Simulation summary

Ge2Sn4SiC [Amm2] (+1.6% [100] uniaxial strain, lateral dimensions fixed) was studied in hybrid DFT (HSE06), where its calculated band gap equals 0.00 eV.
Within optB88-vdW, BeZnO2 [I-42d] (+1.5% biaxial strain parallel to (100), zero out-of-plane strain) is found to have a calculated band gap of 2.79 eV.
ScCoNiB2 [I-4m2] was studied in TM, where its calculated band gap equals 0.00 eV.
Within DFT-LDA, Ni2CuAl5 [Pm] is found to have a calculated band gap of 0.00 eV.
Zr2SnS2Se4 [P3m1] was studied in TASK, where its calculated band gap equals 0.98 eV.
Within DFT (PBEsol), RbLiZnS2 [C2/c] ((100) in-plane biaxial strain of +3%) is found to have a calculated band gap of 2.49 eV.
Within M06-SX, SiP [R3m] (+1% uniaxial strain along [1-100]) is found to have a calculated band gap of 0.72 eV. When unstrained SiP (Cmc21) is measured, the band gap is 1.71 eV.
Within hybrid DFT (HSE06), Mg5S3Se2 [I-4m2] is found to have a calculated band gap of 3.89 eV.
Al2BP3 [I-4m2] (+4.5% shear deformation between [110] and [001]) was studied in DD-RSH-CAM, where its calculated band gap equals 1.52 eV.
Within DFT-LDA, SnGe3 [Imm2] is found to have a calculated band gap of 0.00 eV.
Within HISS+SOC, WTi3N4 [P3m1] is found to have a calculated band gap of 0.00 eV.
Al3GaSb2Bi2 [Fmm2] (uniaxially strained by -1% along [010]) was studied in HLE16 (remark: doubtful: the gap is so narrow that the bands may be crossed or inverted), where its calculated band gap equals 0.07 eV.
Mg6SO3Se2 [P1] was studied in DFT (r2SCAN), where its calculated band gap equals 2.34 eV.
Within HISS, Fe9Ge [C2/m] (5 GPa) is found to have a calculated band gap of 0.00 eV.
Na3Ag2AuCl6 [C2/m] was studied in RS-DDH, where its calculated band gap equals 6.20 eV.
Mg2BN2Br [C2/c] was studied in hybrid DFT (HSE06), where its calculated band gap equals 4.61 eV.
B4NP2As [Cm] was studied in GW (G₀W₀@r2SCAN), where its calculated band gap equals 1.28 eV.
PtSeS [P2/m] was studied in DFT (r2SCAN), where its calculated band gap equals 0.61 eV.
Within optB86b-vdW, SrMgZn2 [R3m] is found to have a calculated band gap of 0.00 eV.
Within hybrid DFT (HSE06), Sr3Ti2ZrO9 [P-3m1] is found to have a calculated band gap of 3.75 eV.
KHCl2 [I4/mcm] (in the KHBr2 lattice) was studied in hybrid DFT (HSE06), where its calculated band gap equals 6.39 eV.
Within r2SCAN+D3(BJ), ZrPt3S4Se4 [P3m1] is found to have a calculated band gap of 0.77 eV.
Within hybrid DFT (HSE06), SrPdAuSi2 [I-4m2] is found to have a calculated band gap of 0.00 eV.
Within PBEsol+SOC, SmBi2O4Cl [P4/mmm] is found to have a calculated band gap of 0.00 eV.